crystal	space group	system	method	remark	result	measured
CaGeO$_3$ perovskite	Pnma	-	AM05	-	calculated band gap 2.37 eV	-
antifluorite Li$_2$Te	Fm$\bar{3}$m	-	DFT (PBEsol)	-	formation energy -1.02 eV per atom	formation enthalpy = -355.64 kJ/mol (298.15 K)
gamma-Ag$_2$WO$_4$	Fd$\bar{3}$m	-	SCAN	-	volume 14.4 Å³ per atom	-
Ga4 Se7 Sn1	Pc	-	HSE06 hybrid DFT	-	formation energy -0.68 eV per atom	-
NaCl-type KBr	-	-	MS2	-	TO phonon at Γ 113 cm⁻¹	zone-centre TO phonon = 113 cm⁻¹ (infrared reflectivity oscillator fit)
CrB-type ScSi	Cmcm	-	vdW-DF-cx	-	lattice constant a 3.960 Å; lattice constant b 9.845 Å; lattice constant c 3.649 Å	a = 3.988, b = 9.882, c = 3.659 Å (powder, experimental cell quoted from ICSD 42946, on the paper's own axes)
monoclinic CaSi$_2$O$_5$	-	-	B3LYP	-	elastic constant C33 364 GPa; elastic constant C44 41.2 GPa; elastic constant C66 96.8 GPa	-
K2 S1	Fm$\bar{3}$m	-	PET-OMATPES (a learned potential that was trained on r2SCAN), at its own relaxed structure and not DFT's	-	volume 34.0 Å³ per atom	volume = 33.65 Å³/atom (diffraction)
sulvanite Cu$_3$VS$_4$	P$\bar{4}$3m	-	OFR2	-	lattice constant a 5.334 Å	a = 5.38 Å (H2_4, diffraction)
Dy3 Ga5 O12	Ia$\bar{3}$d	-	r2SCAN+D4	-	volume 11.4 Å³ per atom	volume = 11.65 Å³/atom (300 K, diffraction)
Ga1 S9 Sb1 Sm4	Aea2	-	r2SCANh	-	volume 23.0 Å³ per atom	volume = 22.52 Å³/atom (293 K, diffraction)
cubic BaSnO$_3$	-	with r2SCAN cell and atomic positions	DD-r2SCANH with spin-orbit coupling	-	calculated band gap 3.56 eV	band gap = 3.1 eV (perovskite)
Bi1 O12 Pb3 V3	Cc	-	DFT (PBE)	-	volume 17.4 Å³ per atom	-
Ir1 S2	Pnma	with r2SCAN cell and atomic positions	HSE06 with spin-orbit coupling	-	calculated band gap 1.11 eV	optical gap = 0.9 eV (300 K, direct)
TaCl4	C2/m	-	r2SCAN meta-GGA	-	cohesive energy 4.20 eV per atom	-
Cs2AgInCl6 double perovskite	Fm-3m	-	HSE06 hybrid DFT	-	calculated least direct gap 2.58 eV	-
Bi1 La1 Pd1	F$\bar{4}$3m	-	HSE06 hybrid DFT	-	formation energy -1.22 eV per atom	-
inverse spinel MgIn$_2$S$_4$	Imma	-	r2SCAN meta-GGA	-	lattice constant a 7.664 Å; lattice constant b 7.582 Å	-
Yb	Fm-3m	-	optB86b-vdW	-	lattice constant a 5.098 Å	a = 5.46 Å (fcc, 298 K)
lacunar spinel GaMo$_4$S$_8$	F$\bar{4}$3m	-	PBE+U	-	lattice constant a 10.361 Å	a = 9.74 Å (diffraction)
Pd3P2S8	P-3m1	-	BEEF-vdW	-	lattice constant a 7.198 Å; lattice constant c 7.586 Å	a = 6.836, c = 7.239 Å (trigonal, single crystal)
Br2 Hg3 Se2	C2/m	-	r2SCAN0	-	calculated least direct gap 3.51 eV	band gap = 2.22 eV (direct)
Rh2 Y1	Fd$\bar{3}$m	-	DFT (PBE)	-	formation energy -0.73 eV per atom	formation enthalpy = -196 kJ/mol, or -0.678 eV per atom (by direct-synthesis calorimetry)
rock-salt NaF	Fm$\bar{3}$m	-	r2SCAN+rVV10	-	volume 11.9 Å³ per atom	volume = 12.44 Å³/atom (303 K, diffraction)
full-Heusler Ni$_2$TiSn	-	with r2SCAN cell and atomic positions	RPA	-	cohesive energy 4.57 eV per atom	-
Be$_3$Al$_2$Si$_6$O$_{18}$ beryl	-	-	BEEF-vdW	-	isotropic shear modulus 73.0 GPa; isotropic Young's modulus 191 GPa; isotropic Poisson's ratio 0.311; elastic constant C11 286 GPa; elastic constant C12 120 GPa; elastic constant C13 112 GPa	shear modulus = 79.2 GPa (beryl, 298 K, isotropic average), Poisson's ratio = 0.309 (beryl, single crystal, 298 K, sample of density 2.698 g/cm3, Hill average from single-crystal elastic constants, ultrasonic pulse), C11 = 297.1 GPa (beryl, single crystal, 298 K, sea-green natural crystal), C12 = 128.9 GPa (hexagonal, single crystal, 298 K), C13 = 118.5 GPa (hexagonal, single crystal, 298 K)
half-Heusler HfCoSb	-	-	r2SCAN+rVV10	-	cohesive energy 5.53 eV per atom	-
inverse spinel MgFe$_2$O$_4$	Imma	-	HSEsol	without LO-TO splitting	highest zone-center phonon 730 cm⁻¹	-
B1 HfN	-	-	r2SCAN+D3	-	longitudinal speed of sound 6.08 km/s; transverse speed of sound 3.48 km/s; Debye temperature 504 K	Debye temperature = 421 K (calorimetric)
CuV2S4	Fd-3m	-	HSEsol	-	spin moment of Cu 0.09 μB; spin moment of V 1.64 μB	-
rhombohedral perovskite CsGeCl$_3$	-	-	r2SCAN-L	-	lattice constant a 7.664 Å; lattice constant c 9.491 Å	-
wolframite-type ZnWO$_4$	-	-	r2SCAN meta-GGA	-	formation energy -2.14 eV per atom	formation enthalpy = -1231 kJ/mol (298 K, Kubaschewski's thermochemical tables)